First-principles data

[HISS] ordered MgTe0.25Se0.75 (Pm-3m): calculated VBM–CBM gap = 2.44 eV
[PBEsol+D3(BJ)] BeZn3SeTe3 (R3m) (remark: doubtful: it includes the strain energy of another functional's geometry): E_form = -0.30 eV atom⁻¹
[HSE06+D3(BJ)] CuAlS2 (copper aluminum disulfide) (Pm), at 0.5 GPa (remark: without LO-TO splitting): maximum zone-center phonon frequency (no LO-TO splitting) = 439 1/cm; vs experiment: CuAlS2 (I-42d) at ambient pressure: highest zone-centre phonon = 446 cm⁻¹ (single crystal, 300 K, Raman scattering)
[Stillinger-Weber (force field)] Zn2HgSeTe2 (Cm): isotropic shear modulus μ (Hill approximation) = 21.85 GPa, aggregate Young's modulus Y (VRH) = 58.23 GPa, VRH Poisson's ratio = 0.333, speed of sound (longitudinal, polycrystalline) = 3.639 km/s, polycrystalline shear wave velocity = 1.822 km/s, elastic-constant Debye temperature TD = 200.4 K
[CHGNet 0.3.0 (machine-learned potential)] IrN2 (P21/c), -2.4% biaxial strain in the (010) plane (remark: doubtful): frequency of the lowest Γ-point optical mode (negative values denote imaginary frequencies) = 81.44 1/cm
[r2SCAN+D3(BJ)] Te2Se (R3m) (remark: doubtful: two programs disagree under rev-vdW-DF2): average κL at 300 K = 2.121 W m-1 K-1, κL (⊥ c, 300 K) = 2.745 W m-1 K-1, lattice thermal conductivity κL along c at 300 K = 0.872 W m-1 K-1, mean κ_lat of the monoisotopic crystal at T = 300 K = 2.131 W m-1 K-1
[HSE12s] Ag2CuAl3 (Cmmm) (remark: without LO-TO splitting): maximum zone-center phonon frequency (no LO-TO splitting) = 280 1/cm
[DFT-HSE06] Hf4C3N (Cmmm) (remark: doubtful: it includes the strain energy of another functional's geometry): E_form = -1.31 eV atom⁻¹
[vdW-DF3-opt2] Mg3SnS2Te2 (P3m1), at 6 GPa: average volume per atom = 26.2 Å³/atom
[DFT-r2SCAN] Ba2In2O5 (Ima2), +2% biaxial strain in the (001) plane: average volume per atom = 17.4 Å³/atom; vs experiment: unstrained Ba2In2O5 (Ima2): volume = 16.97 Å³/atom (diffraction)
[TPSS] YPd2Ge2 (I4/mmm), under uniaxial strain of -0.5% in the [100] direction: calculated VBM–CBM gap = 0.00 eV
[HSE06+D3] ClBr (P2_1/c): average volume per atom = 36.3 Å³/atom
[DFT-r2SCAN] MgSnTe2 (P3m1) (remark: doubtful): conduction-band effective mass = 0.42 m0
[PET-OMAD-S (machine-learned potential)] CuAgCdGeTe4 (I-4): average volume per atom = 29.7 Å³/atom
[DFT-HSE06] LiAgC2 (P-6m2): cell length a = 3.831 Å, c = 5.331 Å, mass density = 3.402 g/cm³, mean distance to the closest neighbouring atom = 1.704 Å, average nearest-neighbor distance around Li (CN = 6) = 2.297 Å
[SevenNet-l3i5+D3(BJ) (machine-learned potential)] Na6OSe2 (P-3m1) (remark: without LO-TO splitting): maximum zone-center phonon frequency (no LO-TO splitting) = 410 1/cm